DFT results

Compound; Space group; Case; Method; Result; experimental value
orthorhombic HfSnO4; Pmmm, no. 47; -; DFT-r2SCAN; "lattice constant a 3.202 Å; lattice constant b 6.782 Å; lattice constant c 6.791 Å; density 8.134 g/cm³; mean distance to the nearest neighbour 2.072 Å"; -
monoclinic NiFe; C2/m, no. 12; -; DFT-PBEsol; "lattice constant a 3.489 Å; lattice constant b 3.490 Å; lattice constant c 3.533 Å; density 8.843 g/cm³; mean distance to the nearest neighbour 2.467 Å; mean distance from Ni to its 12 nearest neighbours 2.478 Å"; NiFe (tetrataenite, P4/mmm): density 8.28 g/cm³
hexagonal PtB; P63/mmc, no. 194; -; DFT-r2SCAN; "lattice constant a 3.714 Å; lattice constant c 3.684 Å; density 15.54 g/cm³; mean distance to the nearest neighbour 2.088 Å"; a = 3.358, c = 4.058 Å (anti-NiAs type, 298 K), density 17.25 g/cm³ (hexagonal, theoretical density)
GeO2; Pna21; -1% uniaxial strain along [100]; DFT-r2SCAN; "lattice constant a 5.095 Å; lattice constant b 7.140 Å; lattice constant c 5.054 Å; density 3.780 g/cm³; mean transverse strain 0.187 %"; unstrained GeO2 (amorphous): density 3.64 g/cm³
orthorhombic CsPbBr3; Pnma, no. 62; +0.8% uniaxial strain parallel to [001]; DFT-r2SCAN; "lattice constant a 9.821 Å; lattice constant b 4.605 Å; lattice constant c 17.08 Å; density 4.987 g/cm³; mean distance to the nearest neighbour 3.117 Å; shortest distance from Br to its first shell of neighbours 2.867 Å"; "CsPbBr3 (perovskite, Pnma): a = 5.874 Å (on the paper's own axes); unstrained CsPbBr3 (orthorhombic, Pnma): density 4.86 g/cm³"
AgIr7; P4/mmm; -1.5% biaxial strain in the (110) plane; DFT-r2SCAN; "lattice constant a 2.721 Å; lattice constant c 15.47 Å; density 21.08 g/cm³; mean distance to the nearest neighbour 2.661 Å; shortest distance from Ir to its first shell of neighbours 2.627 Å; longest distance from Ir to its first shell of neighbours 2.867 Å"; -
rhombohedral InAl3N4; R3m, no. 160; -; DFT-PBEsol; "lattice constant a 3.193 Å; lattice constant c 31.66 Å; density 4.487 g/cm³; mean distance to the nearest neighbour 1.912 Å; shortest distance from In to its first shell of neighbours 2.068 Å; longest distance from In to its first shell of neighbours 2.166 Å"; -
orthorhombic SiC; I212121, no. 24; -; DFT-PBEsol; "lattice constant a 4.322 Å; lattice constant b 4.487 Å; lattice constant c 8.941 Å; density 3.072 g/cm³; mean distance to the nearest neighbour 1.785 Å"; SiC (6H, P63mc): density 3210 kg/m³ (300 K)
cubic Ar; Pm-3n, no. 223; -; HSE06+D3; "lattice constant a 7.202 Å; density 1.420 g/cm³; mean distance to the nearest neighbour 3.708 Å"; Ar (solid, Fm-3m): density 1.77 g/cm³ (solid)
monoclinic K2Li2PtO4; C2/m, no. 12; -; DFT-HSE06; "lattice constant a 11.79 Å; lattice constant b 3.234 Å; lattice constant c 6.006 Å; density 5.382 g/cm³; mean distance to the nearest neighbour 2.065 Å; β of the conventional cell 109.0 °"; -
stannite Cu2HgSiTe4; I-42m; +3% biaxial strain in the (110) plane; DFT-r2SCAN; "lattice constant a 6.182 Å; lattice constant c 12.20 Å; density 6.180 g/cm³; mean distance to the nearest neighbour 2.621 Å; shortest distance from Hg to its first shell of neighbours 2.861 Å; longest distance from Hg to its first shell of neighbours 2.906 Å"; unstrained Cu2HgSiTe4 (stannite, I-42m): a = 6.092, c = 11.831 Å (300 K), density 6.551 g/cm³ (300 K, X-ray)
cubic CaAgRhH6; F-43m, no. 216; -; DFT-r2SCAN; "lattice constant a 7.012 Å; density 4.950 g/cm³; mean distance to the nearest neighbour 1.836 Å; shortest distance from Rh to its first shell of neighbours 1.652 Å; longest distance from Rh to its first shell of neighbours 1.652 Å"; -
monoclinic Te; C2, no. 5; -; DFT-PBEsol; "lattice constant a 7.473 Å; lattice constant b 4.312 Å; lattice constant c 5.959 Å; density 6.620 g/cm³; mean distance to the nearest neighbour 2.912 Å; mean distance from Te to its 2 nearest neighbours 2.913 Å"; Te (A8, P3121): density 6.2 g/cm³ (293 K)
rhombohedral ZnSiN2; R-3m, no. 166; -; DFT-PBEsol; "lattice constant a 2.821 Å; lattice constant c 14.90 Å; density 5.893 g/cm³; mean distance to the nearest neighbour 1.986 Å; shortest distance from N to its first shell of neighbours 1.916 Å; longest distance from N to its first shell of neighbours 1.916 Å"; -
monoclinic ZrMo2O8; C2/m, no. 12; -; r2SCAN+D3(BJ); "lattice constant a 9.808 Å; lattice constant b 6.001 Å; density 4.236 g/cm³; mean distance to the nearest neighbour 1.786 Å; β of the conventional cell 94.13 °"; ZrMo2O8 (monoclinic, C2/c): density 4.771 g/cm³ (powder, X-ray density, X-ray diffraction)
orthorhombic WCo; Pmma, no. 51; biaxial ε∥ = -0.75%, (001) plane; DFT-r2SCAN; "lattice constant a 4.231 Å; lattice constant b 2.621 Å; lattice constant c 4.579 Å; density 15.88 g/cm³; mean distance to the nearest neighbour 2.573 Å; shortest distance from W to its first shell of neighbours 2.573 Å"; -
L12 Pt3Sn; -; biaxial ε∥ = +0.5%, (111) plane; DFT-r2SCAN; "lattice constant a 4.032 Å; density 17.84 g/cm³; mean distance to the nearest neighbour 2.841 Å; shortest distance from Pt to its first shell of neighbours 2.841 Å; longest distance from Pt to its first shell of neighbours 2.860 Å; strain normal to the (111) plane -0.510 %"; unstrained Pt3Sn (L1_2, Pm-3m): a = 4.01 Å (298 K)
tetragonal KCdAs; P4/nmm, no. 129; -; DFT-r2SCAN; "lattice constant a 4.572 Å; lattice constant c 7.917 Å; density 4.545 g/cm³; mean distance to the nearest neighbour 3.015 Å"; -
monoclinic InGa2BSb3P; Cm, no. 8; biaxial ε∥ = +1%, (010) plane; DFT-r2SCAN; "lattice constant a 14.02 Å; lattice constant b 4.079 Å; lattice constant c 7.266 Å; density 5.359 g/cm³; mean distance to the nearest neighbour 2.377 Å; shortest distance from In to its first shell of neighbours 2.553 Å"; -
monoclinic BaZrAsPO8; Cm, no. 8; biaxial ε∥ = -2.4%, (001) plane; DFT-r2SCAN; "lattice constant a 8.375 Å; lattice constant b 5.333 Å; lattice constant c 8.090 Å; density 4.262 g/cm³; mean distance to the nearest neighbour 1.734 Å; shortest distance from Zr to its first shell of neighbours 2.027 Å"; -
tetragonal MgCdHg2S4; I-42m, no. 121; -; DFT-HSE06; "lattice constant a 5.862 Å; lattice constant c 11.62 Å; density 5.539 g/cm³; mean distance to the nearest neighbour 2.494 Å"; -
trigonal Zr2Sn2PtS10; P-3m1, no. 164; at p = 0.5 GPa; r2SCAN+D3(BJ); "lattice constant a 3.630 Å; lattice constant c 28.38 Å; density 4.797 g/cm³; mean distance to the nearest neighbour 2.526 Å; shortest distance from Sn to its first shell of neighbours 2.559 Å; longest distance from Sn to its first shell of neighbours 2.560 Å"; -
orthorhombic Y2AlSi2; Immm, no. 71; biaxial ε∥ = +0.5%, (001) plane; DFT-r2SCAN; "lattice constant a 4.097 Å; lattice constant b 5.739 Å; lattice constant c 8.725 Å; density 4.224 g/cm³; mean distance to the nearest neighbour 2.694 Å; shortest distance from Si to its first shell of neighbours 2.411 Å"; Y2AlSi2 (Immm): a = 4.05, b = 5.748, c = 8.663 Å (diffraction, on the paper's own axes)
orthorhombic Ta2NbAsP2; Amm2, no. 38; -; DFT-r2SCAN; "lattice constant a 3.358 Å; lattice constant b 10.07 Å; lattice constant c 5.811 Å; density 9.996 g/cm³; mean distance to the nearest neighbour 2.552 Å"; -
tetragonal Mg2AgGaTe4; I-42m, no. 121; +3% uniaxial strain parallel to [001]; DFT-HSE06; "lattice constant a 6.367 Å; lattice constant c 12.85 Å; density 4.695 g/cm³; mean distance to the nearest neighbour 2.706 Å; shortest distance from Mg to its first shell of neighbours 2.800 Å; longest distance from Mg to its first shell of neighbours 2.800 Å"; -
β-Al2TiO5; Cmcm; -2% uniaxial strain along [001]; DFT-r2SCAN; "lattice constant a 3.622 Å; lattice constant b 9.366 Å; lattice constant c 9.477 Å; density 3.757 g/cm³; mean distance to the nearest neighbour 1.853 Å; shortest distance from Ti to its first shell of neighbours 1.828 Å"; "Al2TiO5 (orthorhombic pseudobrookite type, Cmcm): a = 3.593, b = 9.431, c = 9.637 Å (powder, 300 K, Cmcm setting, time-of-flight neutron diffraction, on the paper's own axes); unstrained Al2TiO5 (Cmcm): density 3.68 g/cm³ (theoretical full density)"
monoclinic Ca5B3O9F; Cm, no. 8; at p = 4 GPa; DFT-r2SCAN; "lattice constant a 8.037 Å; lattice constant b 15.83 Å; lattice constant c 3.483 Å; density 3.020 g/cm³; mean distance to the nearest neighbour 1.674 Å; shortest distance from F to its first shell of neighbours 2.334 Å"; Ca5B3O9F (Cm): a = 8.129, b = 16.051, c = 3.539 Å (diffraction structure determination, on the paper's own axes)
MgCdS2; R3m; -0.75% biaxial strain in the (0001) plane; DFT-r2SCAN; "lattice constant a 4.049 Å; lattice constant c 20.09 Å; density 3.507 g/cm³; mean distance to the nearest neighbour 2.466 Å; shortest distance from Mg to its first shell of neighbours 2.439 Å; longest distance from Mg to its first shell of neighbours 2.459 Å"; -
BaCu2Sb2; P4/nmm; -; DFT-PBEsol; "lattice constant a 4.629 Å; lattice constant c 10.59 Å; density 7.436 g/cm³; mean distance to the nearest neighbour 2.798 Å"; -
CdI2-type HfSe2; -; -; r2SCAN+D3(BJ); "lattice constant a 3.752 Å; lattice constant c 6.208 Å; density 7.383 g/cm³; mean distance to the nearest neighbour 2.667 Å; shortest distance from Se to its first shell of neighbours 2.667 Å; longest distance from Se to its first shell of neighbours 2.667 Å"; a = 3.75, c = 6.16 Å (X-ray diffraction), density 7.46 g/cm³
monoclinic Cd4Hg2Se4TeS; Cm, no. 8; -; DFT-r2SCAN; "lattice constant a 16.13 Å; lattice constant b 4.376 Å; lattice constant c 10.39 Å; density 6.233 g/cm³; mean distance to the nearest neighbour 2.642 Å; β of the conventional cell 105.6 °"; -
orthorhombic AgTlTe; Pnma, no. 62; -; DFT-r2SCAN; "lattice constant a 8.796 Å; lattice constant b 4.910 Å; lattice constant c 7.918 Å; density 8.544 g/cm³; mean distance to the nearest neighbour 2.998 Å"; a = 8.754, b = 4.854, c = 7.75 Å (diffraction, on the paper's own axes)